Calculated properties

ordered PbS₀.₇₅Se₀.₂₅ (101̄0) surface (R3̄m), 3.7-Å-thick slab; revPBE; EA 3.3 eV
ordered YSc₀.₅In₀.₅N₂ (112̄0) surface (R3̄m), 6.7-Å-thick slab; DFT (LDA); EA 2.8 eV
orthorhombic silver indium sulfide (0 1 0) surface, 8.2-Å-thick slab; DFT (LDA); EA 4.8 eV
GeSi₅ (0 1 0) surface (Imm2), hydrogen-terminated film, 17.4 Å thick; PBE0@PBE; EA 3.2 eV
MgZn₂O₃ (112̄0) surface (P3m1), 9.8-Å-thick slab; HSEsol; EA 3.6 eV
NaSrAs (P-62m), (10-10) surface, 20.2 Å film; PW91; EA 2.3 eV
ordered Sn₀.₅Ge₀.₅ (1 0 0) surface (Pmna), hydrogen-terminated film, 6.4 Å thick; DFT-r2SCAN; EA 3.7 eV
Sr2ZrTiO6 (I4/m), (100) surface, 8.5 Å film; DFT-PBE; EA 3.1 eV
WSSe, neutral sulfur vacancy (site 2 of 3) in a sheet, simulation box of 27 atoms; DFT-PBE (remark: doubtful); EA 4.3 eV
In₃PAsSb (112̄0) surface (P3m1), 8.7-Å-thick slab; HSEsol; EA 3.8 eV
delafossite LaCuO₂ (112̄0) surface (R3̄m), 7.7-Å-thick slab; DFT-r2SCAN; EA 1.4 eV
cubic zinc selenide (1 1 0) surface, 11.9-Å-thick slab; PBE+D3; EA 4.0 eV [experimental value: electron affinity = 4.12 eV ((110) face, photoemission ionisation energy minus band gap)]
Ge2SbAuTe5 (P3m1), (11-20) surface, 4.2 Å film; DFT-PBE; EA 4.0 eV
MoSSe, sheet; DFT-PBEsol (remark: doubtful); EA 4.4 eV
SnO2 (P3221), (0001) surface, 10.4 Å film; DFT-PBE; EA 5.3 eV [experimental value: SnO2 (P42/mnm): electron affinity = 4.5 eV]
rock-salt SrTe (Fm-3m), (110) surface, 7.0 Å film; DFT-PBEsol; EA 2.8 eV [experimental value: SrTe (Fm-3m): electron affinity = 2.4 eV (temperature dependence of conductivity and thermionic emission)]